Simulation summary

ordered GaP₀.₆As₀.₄ in Imm2, No. 44 was studied in HSE06, where its theoretical electronic band gap equals 2.01 eV. In experiments on GaP0.6As0.4 (alloy, F-43m), the band gap is 2.1 eV (300 K).
GaRhSr(101) in P4/nmm, No. 129 (3.7 Å slab) was studied in PBEsol, where its surface energy per unit area equals 0.98 J m⁻².
Al₂CuCo₃ in P4mm, No. 99 was studied in HISS, where its total magnetic moment per atom equals 0.85 μB/atom.
Within HSE06, the (110) surface of Mg3MoN4 in C2/m (11.2 Å film) is found to have an average nearest-neighbor distance of 1.912 Å, a separation of the film's two opposite outermost atomic planes of 9.776 Å and a shortest nearest-neighbor distance of 1.788 Å.